Calculations on C16H12MnN2O4 (P-1) with r²SCAN+rVV10 and HSE06 yield an electronic permittivity of 3.18, an ionic permittivity of 1.16, a refractive index of 1.78, a birefringence of 0.483, a reflectance below the gap of 0.079 and an electronic polarisability of 32.9 Å³ per formula unit.

Calculations on Sr2YWO6 (P21/c) with PBEsol+U yield an electronic permittivity of 4.62, an ionic permittivity of 18.5, a refractive index of 2.15, a birefringence of 0.019, a reflectance below the gap of 0.133 and an electronic polarisability of 18.0 Å³ per formula unit.

Calculations on BaMg2Ga2N4 (Cm) with r²SCAN yield an electronic permittivity of 5.79, an ionic permittivity of 10.4, a refractive index of 2.41, a birefringence of 0.049, a reflectance below the gap of 0.170 and an electronic polarisability of 17.7 Å³ per formula unit.

Calculations on LuCrO4 (I4122) with HSE yield an electronic permittivity of 4.21, a refractive index of 2.05, a birefringence of 0.225, a reflectance below the gap of 0.119 and an electronic polarisability of 9.34 Å³ per formula unit.

With r²SCAN, we obtain for BaGeTeO6 (P-6c2) an electronic permittivity of 3.26, an ionic permittivity of 5.78, a refractive index of 1.80, a birefringence of 0.109, a reflectance below the gap of 0.082 and an electronic polarisability of 13.5 Å³ per formula unit.

With r²SCAN, we obtain for LuCuS2 (Pnma) an electronic permittivity of 7.19, an ionic permittivity of 7.17, a refractive index of 2.68, a birefringence of 0.170, a reflectance below the gap of 0.209 and an electronic polarisability of 12.7 Å³ per formula unit.

Calculations on Gd2CuO4 (gadolinium copper oxide) (Cmce) with r²SCAN and HSE06 yield an electronic permittivity of 4.66, an ionic permittivity of 11.4, a refractive index of 2.16, a birefringence of 0.257, a reflectance below the gap of 0.135 and an electronic polarisability of 11.8 Å³ per formula unit. As measured, Gd2CuO4 (I4/mmm) has an electronic permittivity of 5.9 (single crystal, in the basal plane, 300 K, infrared reflectance).

Calculations on CaSbAsO6 (P-31c) with r²SCAN yield an electronic permittivity of 3.37, an ionic permittivity of 6.13, a refractive index of 1.84, a birefringence of 0.183, a reflectance below the gap of 0.087 and an electronic polarisability of 11.8 Å³ per formula unit.

With r²SCAN and r²SCAN+rVV10, we obtain for Ca4GeSe5 (I4) an electronic permittivity of 6.44, an ionic permittivity of 18.8, a refractive index of 2.54, a birefringence of 0.003, a reflectance below the gap of 0.189 and an electronic polarisability of 39.1 Å³ per formula unit.

With r²SCAN, we obtain for LaOSe (Cmce) an electronic permittivity of 6.62, an ionic permittivity of 10.7, a refractive index of 2.57, a birefringence of 0.509, a reflectance below the gap of 0.194 and an electronic polarisability of 9.81 Å³ per formula unit.

Calculations on As2Se2S (R-3m) with r²SCAN and r²SCAN+rVV10 yield an electronic permittivity of 24.2, an ionic permittivity of 321, a refractive index of 4.91, a birefringence of 1.862, a reflectance below the gap of 0.438 and an electronic polarisability of 23.4 Å³ per formula unit. Experiment gives As2Se2S (amorphous) a refractive index of 2.7 (at 1550 nm).

Calculations on β-calcium chromite with r²SCAN+U and HSE06 yield an electronic permittivity of 4.59, an ionic permittivity of 6.34, a refractive index of 2.14, a birefringence of 0.098, a reflectance below the gap of 0.132 and an electronic polarisability of 9.33 Å³ per formula unit.

With r²SCAN and HSE06, we obtain for BaCuTe2O7 (Ama2) an electronic permittivity of 4.00, an ionic permittivity of 9.59, a refractive index of 2.00, a birefringence of 0.244, a reflectance below the gap of 0.111 and an electronic polarisability of 18.5 Å³ per formula unit.

With r²SCAN, we obtain for Li2O2 (dilithium peroxide) (C2/m) an electronic permittivity of 2.68, an ionic permittivity of 3.87, a refractive index of 1.64, a birefringence of 0.280, a reflectance below the gap of 0.058 and an electronic polarisability of 3.01 Å³ per formula unit.

With HSE, we obtain for C5H11KO8S (P21) an electronic permittivity of 2.46, a refractive index of 1.57, a birefringence of 0.026, a reflectance below the gap of 0.049 and an electronic polarisability of 17.3 Å³ per formula unit.

With r²SCAN, we obtain for AgZn2F5 (Cmcm) an electronic permittivity of 2.59, an ionic permittivity of 5.29, a refractive index of 1.61, a birefringence of 0.010, a reflectance below the gap of 0.055 and an electronic polarisability of 8.51 Å³ per formula unit.

Calculations on monoclinic Cu2SiS3 (Cc) with HSE yield an electronic permittivity of 6.69, a refractive index of 2.59, a birefringence of 0.043, a reflectance below the gap of 0.196 and an electronic polarisability of 16.3 Å³ per formula unit.

Calculations on CsPO2N2H4 (P43212) with r²SCAN yield an electronic permittivity of 2.57, an ionic permittivity of 2.95, a refractive index of 1.60, a birefringence of 0.010, a reflectance below the gap of 0.054 and an electronic polarisability of 9.93 Å³ per formula unit.

With HSE, we obtain for Ni2Si(P2O7)2 (C2/c) an electronic permittivity of 2.65, a refractive index of 1.63, a birefringence of 0.022, a reflectance below the gap of 0.057 and an electronic polarisability of 20.9 Å³ per formula unit.

Calculations on NaGa(NH2)4 (sodium gallium amide) (P21/c) with r²SCAN and r²SCAN+rVV10 (remark: has imaginary modes) yield an electronic permittivity of 2.55, a refractive index of 1.60, a birefringence of 0.032, a reflectance below the gap of 0.053, an electronic polarisability of 10.9 Å³ per formula unit and a highest polar longitudinal frequency of 3555 cm-1.

Calculations on Nb2Ru3Sn2 (R3m) with r²SCAN yield an electronic permittivity of 28.2, an ionic permittivity of 29.4, a refractive index of 5.31, a birefringence of 0.123, a reflectance below the gap of 0.467 and an electronic polarisability of 26.4 Å³ per formula unit.

Calculations on Nd2HgO4 (C2/m) with r²SCAN yield an electronic permittivity of 4.38, an ionic permittivity of 7.95, a refractive index of 2.09, a birefringence of 0.144, a reflectance below the gap of 0.125 and an electronic polarisability of 14.8 Å³ per formula unit.

Calculations on C6H12Cl2GeSe2 (Cmc21) with HSE yield an electronic permittivity of 3.55, a refractive index of 1.88, a birefringence of 0.417, a reflectance below the gap of 0.094 and an electronic polarisability of 29.8 Å³ per formula unit.

With HSE, we obtain for chalcopyrite magnesium germanium diphosphide an electronic permittivity of 7.97, a refractive index of 2.82, a birefringence of 0.086, a reflectance below the gap of 0.227 and an electronic polarisability of 14.7 Å³ per formula unit.

With r²SCAN, we obtain for gamma-tritin tetranitride an electronic permittivity of 7.25, an ionic permittivity of 8.18, a refractive index of 2.69, a birefringence of 0.000, a reflectance below the gap of 0.210 and an electronic polarisability of 14.9 Å³ per formula unit.

Calculations on LiClO4 (lithium perchlorate) (Pnma) with HSE yield an electronic permittivity of 2.27, a refractive index of 1.51, a birefringence of 0.004, a reflectance below the gap of 0.041 and an electronic polarisability of 5.03 Å³ per formula unit.

Calculations on Ba2FeV2O8(OH) (P21/m) with r²SCAN+U and HSE06 (remark: has imaginary modes) yield an electronic permittivity of 3.71, a refractive index of 1.92, a birefringence of 0.084, a reflectance below the gap of 0.100, an electronic polarisability of 23.3 Å³ per formula unit and a highest polar longitudinal frequency of 3356 cm-1.

Calculations on In3GaP4 (P-43m) with r²SCAN yield an electronic permittivity of 9.72, an ionic permittivity of 2.82, a refractive index of 3.12, a birefringence of 0.000, a reflectance below the gap of 0.265 and an electronic polarisability of 34.5 Å³ per formula unit.

Calculations on stannite copper cadmium germanium sulfide with HSE yield an electronic permittivity of 6.74, a refractive index of 2.60, a birefringence of 0.059, a reflectance below the gap of 0.197 and an electronic polarisability of 24.8 Å³ per formula unit.

Calculations on EuAl2Se4 (Cccm) with HSE yield an electronic permittivity of 5.34, a refractive index of 2.31, a birefringence of 0.127, a reflectance below the gap of 0.157 and an electronic polarisability of 25.6 Å³ per formula unit.

With HSE, we obtain for Mg4VO5 (I4/m) an electronic permittivity of 3.34, a refractive index of 1.83, a birefringence of 0.031, a reflectance below the gap of 0.086 and an electronic polarisability of 9.94 Å³ per formula unit.

With HSE, we obtain for LuBi3O6 (R-3) an electronic permittivity of 4.88, a refractive index of 2.21, a birefringence of 0.092, a reflectance below the gap of 0.142 and an electronic polarisability of 22.7 Å³ per formula unit.